Computed values

compound  space group  case  method  remark  result  lab value
GaB2N2P  P3m1, #156  -  DFT-r2SCAN  -  lattice parameter along the a axis 3.003 Å; c-axis length 15.00 Å; mass density 4.262 g/cm3; mean nearest-neighbour (NN) spacing 1.723 Å  -
cadmium gold arsenide (CdAu4As2)  R-3m, #166  -  DFT-r2SCAN  doubtful: it relaxed to a cell whose proportions differ from the given one's by over 8%  V/N 19.5 Å³/atom  -
calcium bismuth sulfide (CaBi2S4)  I422, #97  -  DFT-PBEsol  doubtful: the gap is so narrow that the bands may be inverted  average electron effective mass 0.29 mₑ  -
VNi6Si  P4/mmm  -  MACE-MPA-0 (machine-learned potential)  -  formation energy per atom -0.33 eV per atom  -
yttrium lutetium chromium oxide (YLuCr2O8)  I-4m2, #119  AFM, alternating (001) planes  optB86b-vdW  -  net magnetization 0.00 Bohr magnetons per atom  -
intermetallic Ag2NiSn  P3m1, #156  -  PET-OMat-S (machine-learned potential)  -  lowest zone-center optical phonon frequency (negative if imaginary) 46.91 cm⁻¹  -
δ-SnAu  -  ε_biax = +1% in the (0001) plane  LDA (VWN)  -  density of electronic states g(E) within roughly 0.2 eV on either side of the Fermi level 0.334 states/eV per atom; avg. Fermi velocity vF 11.44 10⁵ m/s  -
CO2-III  Cmce  -  r2SCAN+D3(BJ)  doubtful: two programs disagree under rVV10  V/N 13.9 Å³/atom  CO2 (Pa-3): volume 14.82 Å³/atom (150 K, diffraction)